Simulation summary

| Formula | Space group | System | Functional | Remark | Result | measured |
|---|---|---|---|---|---|---|
| AcNiO3 | Pm-3m, no. 221 | double counting: fixed, kelvin: 600 | PBEsol+DMFT at 600 K with a fixed double counting, paramagnetic | - | E_g (DMFT, paramagnetic) 0.0 eV; mass enhancement m*/m from DFT+DMFT 2.4; DMFT Sommerfeld coefficient per mole of formula units 6.8 mJ/(mol K²); largest screened local moment along one axis from paramagnetic DMFT 0.5 μB; maximum instantaneous local moment along a single axis (DMFT) 1.32 μB | - |
| TiNb4 | I4/mmm | - | PBE | - | density 7.79 g/cm3; energy relative to competing phases 32 meV per atom; E_coh 6.62 eV per atom; total density of states (TDOS) at E_F 1.84 per eV per atom | - |
| TlBa2TaO6 | Fm-3m, no. 225 | - | r²SCAN | - | decomposition energy per O2 released 3.02 eV per molecule; mass loss as O2 in the first decomposition step 2.1 % | - |
| Hf2Br6Cl | C2/m, no. 12 | - | r²SCAN+rVV10 | - | density 5.37 g/cm3; energy relative to competing phases 21 meV per atom; E_coh 4.22 eV per atom | - |
| BaRh6Sb4 | P-6m2 | - | r²SCAN | - | enthalpy of formation -0.56 eV per atom | - |
| AgBr | F-43m, no. 216 | - | r²SCAN | - | net magnetic moment μ 0.00 μ_B/atom | - |
| BaIn2O4 | Fd-3m | - | r²SCAN | - | V/N 16.1 Å^3/atom | BaIn2O4 (P21/c): volume = 14.68 Å³/atom (diffraction) |
| NaAlTe2 | I-42d | - | HSEsol | - | enthalpy of formation -0.80 eV per atom | - |
| BaCaI3 | Cmc21, no. 36 | - | r²SCAN+rVV10 | the crystal is unstable | energy change ΔE on giving off solid I 2.34 eV per atom | - |
| perovskite LuNiO3 | Pnma, no. 62 | - | PBE | - | V/N 10.5 Å^3/atom | LuNiO3 (P21/c): volume = 10.31 Å³/atom (diffraction) |
| FeOF | P1, no. 1 | - | r²SCAN+U | - | net magnetic moment μ 0.00 μ_B/atom | - |
| LaGdAu | I4mm, no. 107 | - | r²SCAN | - | density 9.48 g/cm3; energy relative to competing phases 40 meV per atom; E_coh 4.37 eV per atom; total density of states (TDOS) at E_F 0.75 per eV per atom | - |